B3 magnesium selenide
functional: r²SCAN
mean static permittivity: 6.7
mean polar phonon: 43 meV
mean phonon: 24 meV

calcite-type ScBO3 in R-3c
functional: r²SCAN
mean static permittivity: 12.6
mean polar phonon: 83 meV
mean phonon: 67 meV

Al5P3Se3 in #25
functional: r²SCAN
mean static permittivity: 8.8
mean polar phonon: 45 meV
mean phonon: 33 meV

Ga2Cu2Te3Se in #5
functional: r²SCAN
mean static permittivity: 13.1
mean polar phonon: 26 meV
mean phonon: 17 meV

CdMg3Te4 in #215
functional: r²SCAN
mean static permittivity: 7.9
mean polar phonon: 29 meV
mean phonon: 18 meV

Ir2ZnS4 in #227
functional: r²SCAN
mean static permittivity: 11.7
mean polar phonon: 23 meV
mean phonon: 31 meV

chalcopyrite copper aluminum diselenide in #122
functional: r²SCAN
mean static permittivity: 8.9
mean polar phonon: 41 meV
mean phonon: 23 meV
lab value: static permittivity = 8.28 (in the basal plane, polarised infrared reflectivity)

wurtzite BP in P63mc
functional: r²SCAN
mean static permittivity: 8.8
mean polar phonon: 101 meV
mean phonon: 68 meV
lab value: BP (phase not stated): static permittivity = 11 (zero frequency)

Zr3GeO8 in #121
functional: r²SCAN
mean static permittivity: 22.8
mean polar phonon: 73 meV
mean phonon: 49 meV

MgAl2GeN4 in I-42m
functional: r²SCAN
mean static permittivity: 8.2
mean polar phonon: 104 meV
mean phonon: 61 meV

WLu6O12 in #148
functional: r²SCAN
mean static permittivity: 24.4
mean polar phonon: 65 meV
mean phonon: 41 meV

Zr3HfO8 in #121
functional: r²SCAN
mean static permittivity: 56.7
mean polar phonon: 66 meV
mean phonon: 46 meV

Ca2SiS4 in Pnma
functional: r²SCAN
mean static permittivity: 7.8
mean polar phonon: 40 meV
mean phonon: 30 meV

HgMgS2 in #156
functional: r²SCAN
mean static permittivity: 11.4
mean polar phonon: 30 meV
mean phonon: 24 meV

Ag2CdGeS4 in Pna21
functional: r²SCAN
mean static permittivity: 9.3
mean polar phonon: 30 meV
mean phonon: 22 meV